cubic InNb₆V in Pm3̄, no. 200 by SOGGA11 → cell volume per atom 18.1 Å^3/atom
orthorhombic BiBa₄AsO₈ in Cmmm, no. 65, -1.5% uniaxial strain along [100] by r2SCAN-L → cell volume per atom 16.7 Å^3/atom
MoZn2Ga in P4/mmm by vdW-DF2 → cell volume per atom 16.1 Å^3/atom
stannite Cu2ZnSiTe4 in I-42m, at 1.5 GPa by LDA → cell volume per atom 24.5 Å^3/atom
orthorhombic PdHf in Cmcm, no. 63 by PET-MAD-S 1.6 (machine-learned potential) → cell volume per atom 18.5 Å^3/atom
tetragonal NiMo in P4/mmm, no. 123 by MS-B86bl → cell volume per atom 12.9 Å^3/atom
monoclinic ordered CuAlS₀.₅Te₁.₅ in C2, no. 5 by r2SCAN → cell volume per atom 24.9 Å^3/atom
orthorhombic InAsO₄ in Cmmm, no. 65 by MACE-MPA-0 (machine-learned potential) → cell volume per atom 11.5 Å^3/atom
orthorhombic ordered Hg₀.₂₅Mg₀.₇₅Se₀.₂₅Te₀.₇₅ in Amm2, no. 38 by MS0 → cell volume per atom 32.0 Å^3/atom
monoclinic Au₂ScLuO₆ in P2/m, no. 10, +1.5% biaxial strain in the (100) plane by r2SCAN → cell volume per atom 13.7 Å^3/atom
cubic InZnPtMg in F4̄3m, no. 216 by r2SCAN → cell volume per atom 17.1 Å^3/atom
orthorhombic HgCu₂GeS₂Te₂ in Fmm2, no. 42 by r2SCAN+SOC → cell volume per atom 24.1 Å^3/atom
2H-SnS₂ in P3̄m1, no. 164, -4.5% biaxial strain in the (0001) plane by PET-MAD-S 1.6+D3(BJ) (machine-learned potential) → cell volume per atom 21.5 Å^3/atom
cubic SrGeF₆ in Fm3̄m, no. 225 by PBEsol → cell volume per atom 18.6 Å^3/atom
orthorhombic ordered In₀.₂Al₀.₈P₀.₆As₀.₄ in Imm2, no. 44, -3.6% biaxial strain in the (001) plane by PBEsol → cell volume per atom 21.5 Å^3/atom
tetragonal RuCrZrV in P4mm, no. 99 by r2SCAN (remark: doubtful) → cell volume per atom 15.2 Å^3/atom
Cu2GeSeTe2 in Cm by PET-OMAD-S (machine-learned potential) → cell volume per atom 24.6 Å^3/atom
tetragonal ordered CaIn₀.₅Ga₀.₅N in P4mm, no. 99, at 9 GPa by PBEsol → cell volume per atom 15.2 Å^3/atom
trigonal PSI in P3m1, no. 156 by PBEsol+D3(BJ) → cell volume per atom 22.4 Å^3/atom
tetragonal VTlK₂Se₄ in I4̄2m, no. 121 by r2SCAN → cell volume per atom 30.6 Å^3/atom
SiSn in P-6m2, at 3 GPa by LDA → cell volume per atom 25.1 Å^3/atom
tetragonal InCd₂KSe₄ in I4̄2m, no. 121 by MS1 (remark: doubtful: it relaxed to a cell whose proportions differ from the given one's by over 8%) → cell volume per atom 32.0 Å^3/atom
rhombohedral InLiNa₂Cl₆ in R3, no. 146 by PBEsol → cell volume per atom 25.2 Å^3/atom
BSiPN4 in R3 by PBEsol → cell volume per atom 11.9 Å^3/atom
triclinic PbAgF₆ in P1̄, no. 2 by PBEsol (remark: doubtful) → cell volume per atom 17.1 Å^3/atom
MgZn5O6 in P-3m1, at 6 GPa by PET-OMat-S (machine-learned potential) → cell volume per atom 9.8 Å^3/atom
spinel ZnGa2O4 in Fd-3m, -1.5% uniaxial strain along [110] by BEEF-vdW → cell volume per atom 10.8 Å^3/atom
hexagonal ScLaO₃ in P6₃/mmc, no. 194 by SevenNet-0 (machine-learned potential) → cell volume per atom 15.3 Å^3/atom; vs experiment: ScLaO3 (Pnma): volume 13.31 Å³/atom (diffraction)
rhombohedral Ga₅N₂AsSb₂ in R3m, no. 160 by HISS → cell volume per atom 19.7 Å^3/atom
trigonal ordered Hg₀.₂₅Zn₀.₇₅Se in P3m1, no. 156 by PBEsol → cell volume per atom 23.9 Å^3/atom
orthorhombic AuPdTi₄ in Cmmm, no. 65 by OFR2 → cell volume per atom 16.2 Å^3/atom
orthorhombic ZnRuCa in Imma, no. 74 by r2SCAN+SOC → cell volume per atom 18.0 Å^3/atom